| Formula | Symmetry | Case | Method | Remark | Result | experiment |
|---|---|---|---|---|---|---|
| Ti₂Pt₂Cu₂InAl | P4̄m2, no. 115 | - | DFT (PBEsol) | - | volume 14.8 Å³/atom | - |
| CdMg2Zn2S2Te3 | Cm | - | DFT (r2SCAN) | doubtful | hole mass (harmonic mean over directions) 0.381 m_e | - |
| YSH | P-6m2 | +0.8% biaxial strain in the (11-20) plane | DFT (PBEsol) | - | computed band gap 1.52 eV | - |
| 1T-HfTe₂ | - | at 1.5 GPa | DFT (LDA) | without LO-TO splitting | highest zone-center phonon frequency 191 cm-1 | - |
| Li₂BaP₂ | I4/mmm, no. 139 | - | DFT (PBEsol) | without LO-TO splitting | highest zone-center phonon frequency 396 cm-1 | - |
| TaW₂Ti₂ | I4/mmm, no. 139 | - | DFT (PBEsol) | - | elastic constant C33 244.3 GPa; elastic constant C44 42.45 GPa; Drude plasma energy (mean over directions) 5.543 eV; Drude plasma energy (in the basal plane) 6.130 eV; Drude plasma energy (along c) 4.126 eV; resistivity times mean free path, ρλ (mean over directions) 6.505 10⁻¹⁶ Ω m² | - |
| Hf₂Bi | I4/mmm, no. 139 | - | DFT (PBEsol) | - | density of states within about 0.2 eV of the Fermi level 0.856 states/eV per atom | - |
| Hf2Ta2CN3 | Pmmm | - | DFT (PBEsol) | - | volume 11.1 Å³/atom | - |
| BiHBr₂ | P6₃/mmc, no. 194 | - | r²SCAN+D3(BJ) | - | lowest optical phonon at the zone centre (negative if imaginary) -94.39 cm⁻¹ | - |
| CuAlI₄ | I4̄, no. 82 | - | DFT (PBEsol) | - | formation energy -0.69 eV/atom | - |
| TlPbTeCl | R3m, no. 160 | - | DFT (r2SCAN) | without LO-TO splitting | highest zone-center phonon frequency 129 cm-1 | - |
| Li₂PtO₃ | C2/m, no. 12 | at 15 GPa | hybrid DFT (HSE06) | - | computed smallest direct gap 4.006 eV | Li2PtO3 (C2/m) at ambient pressure: band gap 2.3 eV (UV-visible reflectance) |